Computed values

Calculations on SrAlSnH (space group P3m1) with DFT-HSE06 (remark: without LO-TO splitting) yield a highest zone-center phonon of 1329 cm-1.
In the lab, AlN (F-43m) shows a smallest direct gap of 5.93 eV (film, spectroscopic ellipsometry). Calculations on cubic aluminium nitride (space group F4̄3m) (uniaxial strain ε = -1.5% along [111]) with DFT-PBEsol yield a computed smallest direct gap of 4.052 eV.
With GFN1-xTB (tight binding), we obtain for Al₄P₂AsSb (space group Amm2) (+0.75% (001) biaxial strain) a volume of 22.3 Å³/atom.
Calculations on ZnMoPt6 (space group P4/mmm) (on the lattice of MgMoPt6) with DFT-PBEsol yield a resistivity from phonons at 300 K (in the basal plane) of 23.05 μΩ cm, a resistivity from phonons at 300 K (along c) of 57.73 μΩ cm, an electron-phonon coupling constant λ of 0.287 and an electrons' mean free path at 300 K of 5.950 nm.